Calculations on B20 CoSi (P213) (-2.4% uniaxial strain along [110]) with PBEsol+DMFT yield a calculated bandgap of 0.0 eV.

Calculations on Ac$_4$N$_2$Se$_3$ (C2/m, No. 12) (in the Ac$_4$N$_2$S$_3$ lattice) with AM05 yield a calculated bandgap of 1.2 eV.

With DFT-HSE06, we obtain for Mg$_3$Ti$_2$Ru (P4/mmm, No. 123) a calculated bandgap of 0.0 eV.

Calculations on CaPd$_2$P$_4$ (I4/mmm, No. 139) (in the BaPd$_2$P$_4$ lattice) with rSCAN yield a calculated bandgap of 0.0 eV.

With DFT-HSE06, we obtain for BaSi$_6$N$_8$O (Imm2, No. 44) (at a pressure of 3 GPa) a calculated bandgap of 5.6 eV.

Calculations on Ca$_2$VO$_3$ (Immm, No. 71) ([010] axis strained uniaxially by -0.8%) with DFT-HSE06 yield a calculated bandgap of 3.6 eV.

With DFT (LDA), we obtain for In2SnI4 (C2/m) (at 2 GPa) (remark: doubtful: the gap is so narrow that the bands may be crossed or inverted) a calculated bandgap of 0.1 eV.

Calculations on Li2AgAsS4 (I-42m) (+4.5% biaxial strain in the (100) plane, other dimensions held) with DFT-r2SCAN yield a calculated bandgap of 1.6 eV.

Calculations on In$_3$Te$_4$ (R-3m, No. 166) (+1% biaxial strain parallel to (0001)) with HSE06+D3(BJ) yield a calculated bandgap of 0.0 eV.

Experiment gives unstrained Ag (Fm-3m) a band gap of 0 eV (a metal, no gap). Calculations on Ag (Fm-3m) (-0.8% uniaxial strain along [111]) with v2-sregTM yield a calculated bandgap of 0.0 eV.

In experiments on unstrained Mg2Si (cubic, Fm-3m), the band gap is 0.77 eV. With r2SCAN0, we obtain for antifluorite magnesium silicide (-1% biaxial strain parallel to (111)) a calculated bandgap of 1.3 eV.

With r2SCANh, we obtain for SrAgAsO$_4$ (Cmcm, No. 63) (in the CaAgAsO$_4$ lattice) a calculated bandgap of 2.8 eV.

As measured, unstrained Au (Fm-3m) has a band gap of 0 eV (a metal, no gap). Calculations on fcc gold (+3% strain along [001], no Poisson relaxation) with DFT-HSE06 yield a calculated bandgap of 0.0 eV.

With DFT-PBEsol, we obtain for NiCu2In4 (R-3m) (+3% biaxial strain in the (0001) plane, other dimensions held) a calculated bandgap of 0.0 eV.

Calculations on InGa5P3Sb3 (P3m1) (on the lattice of InGa5P3As3) with HISS yield a calculated bandgap of 0.0 eV.

Calculations on Zr$_3$RhGa$_5$ (P-62m, No. 189) with DFT-HSE06 yield a calculated bandgap of 0.0 eV.

With B3PW91, we obtain for ordered Sc$_{0.5}$Al$_{0.5}$N (C2/m, No. 12) ([100] axis strained uniaxially by +1%) a calculated bandgap of 2.2 eV.

Calculations on Y$_6$WO$_{12}$ (R-3, No. 148) with B3LYP yield a calculated bandgap of 4.8 eV.

Calculations on In6SbAs5 (Cm) with DFT-HSE06 (remark: doubtful) yield a calculated bandgap of 0.3 eV.

In experiments on LiZnAs (F-43m), the band gap is 1.51 eV (300 K, optical absorption edge). With WC, we obtain for Nowotny–Juza lithium zinc arsenide a calculated bandgap of 0.6 eV.

Calculations on Ca3AuIn2 (P4/mmm) with DFT-HSE06 yield a calculated bandgap of 0.0 eV.

Experimentally, YSi (Cmcm) has a band gap of 0 eV (metallic, no gap). With HSE12, we obtain for CrB-type yttrium monosilicide (Cmcm, No. 63) a calculated bandgap of 0.0 eV.

Calculations on Ti$_8$Mo$_2$NiPt (I4/mmm, No. 139) (+0.75% biaxial strain parallel to (100)) with DFT-r2SCAN yield a calculated bandgap of 0.0 eV.

With SOGGA, we obtain for Ta$_5$V (P4/mmm, No. 123) a calculated bandgap of 0.0 eV.